First-principles data

Within PBEsol, ordered Cd₀.₂Zn₀.₈S (space group R3m) is found to have a formation energy from the elements of -0.8 eV per atom.
Within PBE+D3(BJ), Zn substituting for Ga in InGaSe2 (space group P-3m1) (under -1.2% of biaxial strain in the (0001) plane, 1 in 8) (remark: doubtful) is found to have a substitutional energy of 0.6 eV.
The (010) surface of Mg2CdZnO4 (space group Amm2) (16.0 Å film) was studied in PBE+D3, where its ionization potential equals 5.6 eV.
A (001) slab of θ-Ga₂Cu (5.8 Å thick film) was studied in rSCAN (remark: doubtful: it includes the strain energy of another functional's geometry), where its E_surf equals 1.0 J m⁻².
Within PBEsol, the (001) surface of LiNbO3 (space group C2/c) (4.9 Å film) is found to have an electron affinity (EA) of 3.4 eV. When LiNbO3 (R3c) is measured, the electron affinity is 1.5 eV.
A (010) slab of SnZnAsP (space group Cc) (4.1 Å thick film) was studied in WC, where its calculated smallest direct gap equals 1.332 eV.
Within PBE, the (10-10) surface of wurtzite ZnSe (space group P63mc) (7.0 Å film) is found to have an electron affinity (EA) of 3.9 eV. Experimentally, ZnSe (F-43m) has an electron affinity of 4.09 eV (300 K).
A neutral interstitial H atom (Hᵢ) in Pt₂Si₃ (space group P6₃/mmc) (Pt-rich limit, 30-atom supercell) was studied in PET-MAD-S 1.6 (machine-learned potential), where its ΔEf equals 1.1 eV.
A (010) slab of orthorhombic FeB₄ (7.9 Å thick film) was studied in LDA, where its density of states within about 0.2 eV of the Fermi energy equals 0.362 states/eV per atom, its spin polarization ratio near the Fermi energy equals -9.03 % and its maximum local spin moment equals 0.287 Bohr magnetons.
A nanosheet of BiSbTe₃ was studied in HSE06@PBE, where its ionization potential equals 5.2 eV.
Within SevenNet-l3i5 (machine-learned potential), WGeSi (space group I4mm) is found to have a B0 of 216 GPa.
Ti5Nb (space group P6/mmm) was studied in r2SCAN+SOC, where its density of states within about 0.4 eV of the Fermi energy equals 1.149 states/eV per atom.
Neutral antisite Si on the In sublattice (Si_{In}) in thortveitite-type In₂Si₂O₇ (33-site supercell, all Δμ = 0 relative to the elemental phases) was studied in MACE-MPA-0+D3(BJ) (machine-learned potential), where its ΔEf equals -1.1 eV.
Within r2SCAN, a (100) slab of ordered Ga₀.₂Al₀.₈P (space group Imm2) (7.8 Å thick film) is found to have an E_surf of 1.0 J m⁻².
Within AM05, TaNb (space group Cmmm) is found to have a density of states within about 0.2 eV of the Fermi energy of 1.365 states/eV per atom and a mean Fermi velocity ⟨vF⟩ of 5.424 10⁵ m/s.
A S substitutional on Se (S_{Se}) in BiSbSeTe₂ (space group R3m) (sublattice concentration 1/7) was studied in PBE+D3(BJ), where its calculated ε(lowest unoccupied) − ε(highest occupied) equals 0.160 eV.
A (101̄0) slab of Al₂CuIr (space group P6₃mc) (7.2 Å thick film) was studied in PBEsol, where its mean distance to the closest neighbouring atom equals 2.467 Å, its height difference between the highest and lowest nuclei in the film equals 7.013 Å and its min. internuclear distance equals 2.423 Å.
NaSbSSe (space group R3m) was studied in PBE, where its B0 equals 39 GPa.
Within LDA, a (100) slab of CuAgHf₄ (space group C2/m) (11.3 Å thick film) is found to have a work function of 3.6 eV.
Within r2SCAN+rVV10, NiCoSi₂ (space group Pmm2) is found to have a density of states within about 0.2 eV of the Fermi energy of 0.239 states/eV per atom, a mean Fermi velocity ⟨vF⟩ of 5.323 10⁵ m/s, a spin polarization ratio near the Fermi energy of -26.27 % and a maximum local spin moment of 0.531 Bohr magnetons.
The (110) surface of MgZnTe2 (space group Pmc21) (3.9 Å film) was studied in LDA (remark: doubtful: it includes the strain energy of another functional's geometry), where its E_surf equals 0.3 J m⁻².
Within PBE, a (110) slab of PdCoFe₂ (space group P4/mmm) (5.7 Å thick film) is found to have a magnetic moment per atom of 2.0 Bohr magnetons per atom.
Within PBE, a (110) slab of ordered Ge₀.₅Si₀.₅O₂ (space group C222₁) (15.0 Å thick film) (remark: doubtful: it includes the strain energy of another functional's geometry) is found to have an E_surf of 1.0 J m⁻².
A nanosheet of BN (space group P6̄m2) (2 monolayers) was studied in rev-vdW-DF2, where its cleaving energy equals 0.4 J m⁻².
As substituting for P in InP3 (space group R-3m) (16.7% As) was studied in PBEsol (remark: doubtful), where its density of states within about 0.4 eV of the Fermi energy equals 0.155 states/eV per atom.
Within MACE-MPA-0 (machine-learned potential), GaAl5P4Sb2 (space group Cm) is found to have a formation energy from the elements of -0.4 eV per atom.
Neutral antisite Cd on the Zn sublattice (Cd_{Zn}) in ZnCd₂STe₂ (space group P3m1) (simulation box of 24 atoms) was studied in HSE06@PBE, where its calculated largest eigenvalue gap in the neighborhood of the Fermi level equals 1.012 eV and its calculated ε(lowest unoccupied) − ε(highest occupied) equals 1.012 eV.
Within r2SCAN, a P substitutional on S (P_{S}) (next to 3 Mo) in ordered W₀.₅Mo₀.₅S₂ (space group P6̄m2) (6.25% P doping) is found to have a calculated largest eigenvalue gap in the neighborhood of the Fermi level of 0.645 eV and a calculated ε(lowest unoccupied) − ε(highest occupied) of 0.000 eV. When undoped W0.5Mo0.5S2 (alloy, P63/mmc) is measured, the band gap is 1.4 eV (photoluminescence at ambient conditions).
A neutral W-site vacancy (V_{W}) in cubic WO₃ (W-rich limit, 32-atom supercell) was studied in SCAN (remark: doubtful: it includes the strain energy of another functional's geometry), where its ΔEf equals 19.0 eV.
A (001) slab of SnTi₃ (space group Cmcm) (7.1 Å thick film) was studied in PW91, where its work function equals 3.9 eV.
A (100) slab of BPS₄ (space group I4̄) (7.9 Å thick film) was studied in PBEsol, where its ionization potential equals 5.6 eV.
Si₂Ge₅C (space group P4̄2m) was studied in PET-OMat-S (machine-learned potential), where its G_Hill equals 53.50 GPa, its E_VRH equals 131.4 GPa, its Si₃Ge₅–Ge₅C₃ mixing energy (P4̄3m endmembers as reference) equals 86.65 meV atom⁻¹, its Poisson's ratio νH in the Hill approximation equals 0.229, its HV (empirical estimate) equals 8.078 GPa and its vL (polycrystal) equals 5.773 km s⁻¹.